DFT results

1. NaRbSeTe [P3m1]: PET-OMAD-S (machine-learned potential) (remark: without LO-TO splitting) maximum zone-center phonon frequency (no LO-TO splitting) 131 1/cm
2. B2 RuSi: PET-OMAD-S (machine-learned potential) (remark: without LO-TO splitting) maximum zone-center phonon frequency (no LO-TO splitting) 241 1/cm
3. AsBi$_{2}$In$_{4}$P [I$\bar{4}$], +0.75% biaxial strain in the (001) plane: r²SCAN (remark: without LO-TO splitting) maximum zone-center phonon frequency (no LO-TO splitting) 289 1/cm
4. Co$_{3}$NbTi$_{4}$ [P4/mmm]: r²SCAN (remark: doubtful: the cells may be in different spin or electronic states, so their differences needn't come from the stated change; without LO-TO splitting) maximum zone-center phonon frequency (no LO-TO splitting) 318 1/cm
5. IrPt$_{10}$Rh [C2/m], +4.5% biaxial strain in the (001) plane, other dimensions held: PET-MAD-S 1.6 (machine-learned potential) (remark: without LO-TO splitting) maximum zone-center phonon frequency (no LO-TO splitting) 148 1/cm
6. scheelite-type O$_{4}$ScV: HISS (remark: without LO-TO splitting) maximum zone-center phonon frequency (no LO-TO splitting) 900 1/cm; vs measured: highest zone-centre phonon = 826.1 cm⁻¹ (powder, Raman)
7. BBaCuSe$_{3}$ [C2/m]: PBEsol (remark: without LO-TO splitting) maximum zone-center phonon frequency (no LO-TO splitting) 729 1/cm
8. AlCo$_{4}$GeIn$_{2}$ [Pmmm]: PBEsol (remark: without LO-TO splitting) maximum zone-center phonon frequency (no LO-TO splitting) 295 1/cm